Ag3PSe4 [P-43m]; rSCAN; atomic volume 25.2 Å³/atom
Hg4N12OP6 [I-43m]; BEEF-vdW; atomic volume 13.4 Å³/atom
MoO6Y3 [R-3]; DFT (PBEsol) (remark: doubtful: a missing or small moment may come from starting with too little spin, or none); atomic volume 12.9 Å³/atom
Cu5MnSb [P4/mmm]; SevenNet-l3i5 (machine-learned potential); atomic volume 14.6 Å³/atom
O6PbV2 [P-31m]; TM; atomic volume 12.7 Å³/atom
Sr3Mg2P4 [C2/m]; DFT (PBEsol); atomic volume 23.9 Å³/atom
C4H3N3 [Pc]; HSE06+D3; atomic volume 10.9 Å³/atom; vs experimental value: volume = 10.74 Å³/atom (158 K, diffraction)
BaZn2As2 [P-3m1]; DFT (PBEsol); atomic volume 23.4 Å³/atom; vs experimental value: BaZn2As2 (Pnma): volume = 23.19 Å³/atom (diffraction)
C54 Ge2Ti, +1% uniaxial strain along [100]; SevenNet-0 (machine-learned potential); atomic volume 16.2 Å³/atom; vs experimental value: unstrained Ge2Ti (Fddd): volume = 15.97 Å³/atom (diffraction)
CoO6Sr2W [Fm-3m], +1.6% biaxial strain in the (001) plane; PET-OMat-S (machine-learned potential); atomic volume 13.2 Å³/atom; vs experimental value: unstrained CoO6Sr2W (P21/c): volume = 12.39 Å³/atom (diffraction)
Ni2P2Sr [I4/mmm], +1.2% biaxial strain in the (110) plane; SevenNet-l3i5 (machine-learned potential); atomic volume 17.1 Å³/atom
Ni, +0.5% biaxial strain in the (110) plane; DFT (PBEsol); atomic volume 10.4 Å³/atom; vs experimental value: unstrained Ni (Fm-3m): volume = 10.94 Å³/atom (diffraction)
Cu4AgAl [C2/m]; r2SCAN meta-GGA; atomic volume 12.9 Å³/atom
Co3Cu6TiZr2 [Fmmm], -0.8% biaxial strain in the (001) plane; HSE06 hybrid DFT; atomic volume 12.9 Å³/atom
InS2Sb3Te4 [Pm]; SevenNet-0+D3(BJ) (machine-learned potential); atomic volume 28.4 Å³/atom
MnSbZr [P4/nmm]; N12; atomic volume 17.9 Å³/atom
C6H2B2Cl2Se4 [P-1], -2% biaxial strain in the (001) plane; PET-OMAD-S+D3(BJ) (machine-learned potential); atomic volume 17.1 Å³/atom
AgBaScTe3 [Cmcm]; r2SCAN meta-GGA; atomic volume 31.0 Å³/atom
ordered Cs0.5Na0.5CdP [P4mm]; MACE-MPA-0 (machine-learned potential); atomic volume 28.9 Å³/atom
BaLi2Si [P63/mmc]; DFT (PBEsol); atomic volume 23.9 Å³/atom; vs experimental value: BaLi2Si (Pmmn): volume = 25.00 Å³/atom (diffraction)
sudovikovite (PtSe2), +0.5% uniaxial strain along [11-20]; DFT-LDA; atomic volume 19.8 Å³/atom; vs experimental value: unstrained PtSe2 (P-3m1): volume = 20.18 Å³/atom (diffraction)
MoSSe9Ta4 [R3m]; r2SCAN+rVV10; atomic volume 21.6 Å³/atom
AgI3 [R-3m], at 4.5 GPa; PET-OMAD-S+D3(BJ) (machine-learned potential); atomic volume 30.4 Å³/atom
CH3N3O2Se [P-1]; r2SCAN+D3(BJ); atomic volume 11.6 Å³/atom
B2Nb3 [P4/mbm]; r2SCAN meta-GGA; atomic volume 12.7 Å³/atom
CsB3S5 [P1]; r2SCAN meta-GGA; atomic volume 23.8 Å³/atom
CoFe4Ni15 [P4/mmm], at 12 GPa; DFT (PBEsol); atomic volume 10.1 Å³/atom
LaPb [Pm-3m]; WC; atomic volume 31.1 Å³/atom
SnGe3Pb6 [I-4m2], -3% biaxial strain in the (001) plane; PET-MAD-S 1.6 (machine-learned potential); atomic volume 34.3 Å³/atom
C2SiTi6 [P-6]; DFT (PBEsol); atomic volume 12.5 Å³/atom
murdochite-type Mg6MnO8, +0.5% uniaxial strain along [001]; DFT (PBEsol); atomic volume 9.8 Å³/atom
IrO4Ru [Cmmm]; DFT (PBEsol); atomic volume 10.4 Å³/atom